DFT results

half-Heusler MgCuBi in F-43m
functional: r²SCAN
formation energy per atom: -0.2 eV/atom

Pt2LaLiGe2 in P-3m1
functional: r²SCAN
formation energy per atom: -1.0 eV/atom

AlNaFr2F6 in R-3m
functional: r²SCAN
formation energy per atom: -3.4 eV/atom

VRhMnSe4 in P1
functional: r²SCAN
formation energy per atom: -0.8 eV/atom

VIn2TlCl6 in P2_1/c
functional: r2SCAN+U+rVV10
formation energy per atom: -1.2 eV/atom

Mo2AgTl3O8 in P-3m1
functional: r²SCAN
formation energy per atom: -1.6 eV/atom

Pd2AgS in P21/c
functional: r²SCAN
formation energy per atom: -0.2 eV/atom

Zn2AuPd in P4/mmm
functional: r²SCAN
formation energy per atom: -0.4 eV/atom

Ga3Os in P4_2/mnm
functional: r²SCAN
formation energy per atom: -0.3 eV/atom
experiment: formation enthalpy -110 kJ/mol (298 K, direct synthesis calorimetry)

Ga5CoZr3 in P-62m
functional: r²SCAN
formation energy per atom: -0.6 eV/atom

Mg3(AsO4)2 (magnesium arsenate) in I-4
functional: r²SCAN
formation energy per atom: -2.2 eV/atom
experiment: Mg3(AsO4)2 (phase not stated): formation enthalpy -3059.8 kJ/mol (single crystal, 298.15 K)

TlGeBr2Cl in Cm
functional: r2SCAN+rVV10
formation energy per atom: -0.8 eV/atom

PtNi14Ge in Amm2
functional: r²SCAN
formation energy per atom: 0.0 eV/atom

RhCrTaTi in F-43m
functional: r²SCAN
formation energy per atom: -0.3 eV/atom

Pm2LiCsS4 in Cmcm
functional: r2SCAN+rVV10
formation energy per atom: -2.1 eV/atom

Au3KSi2 in C2/m
functional: r²SCAN
formation energy per atom: -0.3 eV/atom

Mn2CuGe in P4/mmm
functional: r²SCAN
formation energy per atom: -0.1 eV/atom

Pm2GeI2 in P-3m1
functional: r2SCAN+rVV10
formation energy per atom: -1.4 eV/atom

Sn6Zn3Ca2 in Cmcm
functional: r²SCAN
formation energy per atom: -0.3 eV/atom

Zn4Mg9Sc11 in Cmmm
functional: r²SCAN
formation energy per atom: -0.1 eV/atom

Na2CdBr4 in Cmmm
functional: r2SCAN+rVV10
formation energy per atom: -1.5 eV/atom

TaZrTe4 in P-3m1
functional: r2SCAN+rVV10
formation energy per atom: -0.7 eV/atom

Au2HfMg in Fm-3m
functional: r²SCAN
formation energy per atom: -0.6 eV/atom

Zr6CS3 in P2_1/c
functional: r²SCAN
formation energy per atom: -1.3 eV/atom